With DFT-HSE06, we obtain for Sr3MnBi2O9 (space group P-3m1) a cell volume per atom of 14.0 Å^3/atom.
With SevenNet-0 (machine-learned potential), we obtain for tetragonal AgCuHgSnTe4 (space group I-4, #82) a cell volume per atom of 33.0 Å^3/atom.
Calculations on rhombohedral C4Cr2Hf3N (space group R3m, #160) with DFT-r2SCAN (remark: doubtful) yield a cell volume per atom of 11.1 Å^3/atom.
Calculations on magnetite (Fe3O4) (space group Fd-3m) (+2% uniaxial strain along [110]) with DFT-PBEsol yield a cell volume per atom of 10.1 Å^3/atom. When unstrained Fe3O4 (Fd-3m) is measured, the volume is 10.51 Å³/atom (14 K, diffraction).
With DFT-PBEsol, we obtain for tetragonal Hf3Pd5 (space group P4/mmm, #123) a cell volume per atom of 16.7 Å^3/atom.
With r2SCAN+D3(BJ), we obtain for C14H14N4O6 (space group P-1) (at 2 GPa) a cell volume per atom of 8.0 Å^3/atom. In experiments on C14H14N4O6 (P-1) at ambient pressure, the volume is 8.87 Å³/atom (100 K, diffraction).
Calculations on hexagonal STi (space group P-6m2, #187) (4 GPa) with DFT-HSE06 yield a cell volume per atom of 14.1 Å^3/atom. When STi (R-3m) at ambient pressure is measured, the volume is 14.86 Å³/atom (diffraction).
With DFT-r2SCAN, we obtain for orthorhombic CLu4O3 (space group Cmmm, #65) a cell volume per atom of 13.3 Å^3/atom.